DFT results

VIr5 in Cmmm, (100) surface, 5.7 Å film | vdW-DF-C09 (remark: doubtful: it includes the strain energy of another functional's geometry) | surface energy γ 4.04 J/m^2
chalcopyrite MgSiP2 in #122, Re dopant on a Mg site, 1-in-16 replacement | DFT (r2SCAN) | total spin magnetic moment of the cell 1 Bohr magnetons | maximum local spin moment 0.370 Bohr magnetons
ordered Mg0.2Cd0.8Te(11-20) slab in #160, 9.2 Å thick layer | HISS | computed electronic band gap 2.69 eV
Al2SnSe in #122 | hybrid DFT (HSE06) | elastic stiffness c44 35.34 GPa | VRH Poisson's ratio 0.272 | v_L (polycrystal) 4.790 km/s | v_t (polycrystal) 2.679 km/s | Θ_D (elastic) 296.6 K
BaZn2GeSi in #107, La dopant on a Ba site, 1-in-5 replacement | DFT (r2SCAN) | a-axis length 4.490 Å | unit-cell edge length c 10.22 Å | mean dopant-site bond length (CN = 18) 3.433 Å | lattice volume change on a per-atom basis -1.834 %
theta-Al2O3 in C2/m, Sc substituting for Al (6-fold site), 1 in 24 | DFT (r2SCAN) | computed largest E_g near the Fermi energy 5.496 eV | computed electronic gap between occupied and empty levels 5.496 eV [experiment: undoped Al2O3 (θ, C2/m): band gap = 7.4 eV]
BaCrS2(100) slab in #129, 9.1 Å thick layer | hybrid DFT (HSE06) | net spin moment 1.00 μB per atom
Ba7Al10 in #166, Zn dopant on an Al site (site 2 of 3), 1-in-20 replacement | DFT-PBEsol | near-Fermi-level density of states (DOS, window half-width ≈ 0.4 eV) 0.524 states/eV per atom
SrLa4Ag5 in #123 | hybrid DFT (HSE06) (remark: doubtful: it includes the strain energy of another functional's geometry) | enthalpy of formation -0.27 eV atom⁻¹
Ga2AlBAs4 in #160, neutral B vacancy defect, pure-element reservoirs, 72-atom supercell | SevenNet-0 (machine-learned potential) | energy of formation -1.16 eV
Y4RuCu3(110) slab in #123, 7.2 Å thick layer | DFT (r2SCAN) | workfunction 3.40 eV
Zr4ZnSb in P4/mcc, (101) surface, 4.3 Å film | DFT (r2SCAN) | ⟨d_NN⟩ 2.822 Å | extent of the slab's atomic coordinates along the surface normal 3.363 Å | minimum distance between any two atoms 2.677 Å
BaSr2Ti3O9 in P4/mmm, neutral Sr vacancy, 30-atom cell | PBE0 (remark: doubtful: a hybrid seldom loses a moment, so this one has probably kept a false state from its start) | computed largest E_g near the Fermi energy 2.527 eV | computed electronic gap between occupied and empty levels 0.000 eV | total spin magnetic moment of the cell 0.000 Bohr magnetons | maximum local spin moment 0.087 Bohr magnetons
Mg3ScPt12 in #123, neutral Pt vacancy defect (site 2 of 5), 32-atom simulation cell | DFT (r2SCAN) | mean outward displacement of first-shell atoms from the defect site -0.023 Å | max. displacement of host atoms 0.034 Å
hexagonal LiO in #194, Au dopant on a Li site (site 2 of 2), 6.25% Au-doped | hybrid DFT (HSE06) | a-axis length 3.214 Å | unit-cell edge length c 7.886 Å | mean dopant-site bond length (CN = 6) 2.377 Å | lattice volume change on a per-atom basis 13.24 %
WReS4 in #2, two-dimensional (2D) nanosheet, 1-layer-thick film | rev-vdW-DF2 | electron affinity χ 5.77 eV
MnCu4Sn in #8, neutral Sn vacancy defect, 36-atom simulation cell | HISS | total spin magnetic moment of the cell 0.442 Bohr magnetons | maximum local spin moment 4.599 Bohr magnetons
BiInSe3(100) slab in #62, 9.8 Å thick layer | HSE03+SOC | ionisation energy 6.30 eV
LaRhNiAl2(100) slab in #129, 8.5 Å thick layer | BEEF-vdW | near-Fermi-level density of states (DOS, window half-width ≈ 0.2 eV) 0.804 states/eV per atom
InGaS3 in #169, Hf dopant on an In site, 1-in-6 replacement | DFT (LDA) (remark: doubtful: the moment doesn't fit the electron count, so bands are partly filled on this k-mesh) | computed largest E_g near the Fermi energy 1.684 eV | computed electronic gap between occupied and empty levels 0.000 eV [experiment: undoped InGaS3 (P61): band gap = 2.73 eV (imaging spectroscopic ellipsometry)]
ordered Cd0.2Hg0.8S0.4Se0.6(100) slab in #44, 8.5 Å thick layer | hybrid DFT (HSE06) | computed smallest direct gap 1.441 eV
Ba2OFAt in #12, neutral F vacancy defect, 30-atom simulation cell | hybrid DFT (HSE06) | computed largest E_g near the Fermi energy 2.931 eV | computed electronic gap between occupied and empty levels 0.722 eV | total spin magnetic moment of the cell 1 Bohr magnetons | maximum local spin moment 0.036 Bohr magnetons
monoclinic Ga2S3 in #9, C dopant on a S site (site 1 of 3), 1-in-24 replacement | DFT (r2SCAN) (remark: doubtful: the moment doesn't fit the electron count, so bands are partly filled on this k-mesh) | total spin magnetic moment of the cell 1.72 Bohr magnetons | maximum local spin moment 0.584 Bohr magnetons
PtTe in #166, Re dopant on a Pt site, 1-in-14 replacement | DFT (r2SCAN) | near-Fermi-level density of states (DOS, window half-width ≈ 0.4 eV) 0.454 states/eV per atom
MnBiS2Br in C2/m, In substituting for Mn (next to 4 Br and 2 S), 1 in 6 | DFT-PBEsol (remark: not the ground state) | total spin magnetic moment of the cell 24 Bohr magnetons | maximum local spin moment 4.325 Bohr magnetons
Zr2CoS4(010) slab in #8, 5.4 Å thick layer | DFT (r2SCAN) (remark: doubtful) | surface energy γ 0.94 J/m^2
La3Cu3Sb4 in #220, Ge dopant on a Sb site, 6.25% Ge-doped | DFT (r2SCAN) | computed electronic gap between occupied and empty levels 0.000 eV
CrFeAs in #189, W dopant on a Cr site, 1-in-9 replacement | DFT (r2SCAN) (remark: not the ground state; doubtful: it includes the strain energy of another functional's geometry) | substitution energy 0.26 eV
Mg5Zn7Ge6O24 in #1 | rigid-ion Morse (force field) | B_0 117 GPa
Mn2CuGe in #123, neutral Ge vacancy defect, 32-atom simulation cell | PBEsol+DMFT | max. long-lived d moment (PM state) 3.315 Bohr magnetons | largest instantaneous d-electron local moment 3.513 Bohr magnetons
ZrNb2WN4 in #156 | PET-OMAD-S (machine-learned potential) | elastic stiffness c44 169.4 GPa | VRH Poisson's ratio 0.277 | v_L (polycrystal) 6.977 km/s | v_t (polycrystal) 3.874 km/s | Θ_D (elastic) 584.7 K
ordered In0.25Al0.75P in #160, Tl dopant on an In site, 1-in-4 replacement | DFT (r2SCAN) | a-axis length 3.951 Å | unit-cell edge length c 38.80 Å | mean dopant-site bond length (CN = 4) 2.543 Å | lattice volume change on a per-atom basis 0.359 %